Calculated properties

crystal  space group  system  method  remark  result  observed
AlPt2Si2  C2/m, No. 12  -  DFT-PBEsol  -  mean atomic volume 16.0 Å^3/atom  -
ordered In0.375Ga0.625As  P3m1, No. 156  lattice fixed to that of In3Ga5Sb8  DFT-r2SCAN  -  average nearest-neighbor distance 2.690 Å; average distance from the As site to its 4 nearest neighbors 2.728 Å  -
ordered Mg0.5Cd0.5Se0.25Te0.75  Amm2, No. 38  -  WC  -  calculated E_g^dir 1.068 eV  -
SnGe5S2Te4  Cm, No. 8  -  DFT-PBEsol  -  lowest zone-center optical phonon frequency (negative if imaginary) 43.41 cm-1  -
rutile GeO2  -  biaxial ε_∥ = -2.25%, (110) plane  DFT-r2SCAN  without LO-TO splitting  highest Γ-point phonon frequency 911 cm-1  unstrained GeO2 (rutile, P42/mnm): highest zone-centre phonon = 870 cm⁻¹ (single crystal, nonpolarized backscattering Raman)
Mg4RhNi  I422, No. 97  -  DFT-PBEsol  without LO-TO splitting  highest Γ-point phonon frequency 311 cm-1  -
WCu2Ni  Pmmm, No. 47  -  DFT (LDA)  -  mean atomic volume 11.9 Å^3/atom  -
AlPSSe3  P1, No. 1  -  DFT-r2SCAN  doubtful  harmonic mean of the directional hole effective masses 0.880 m_e  -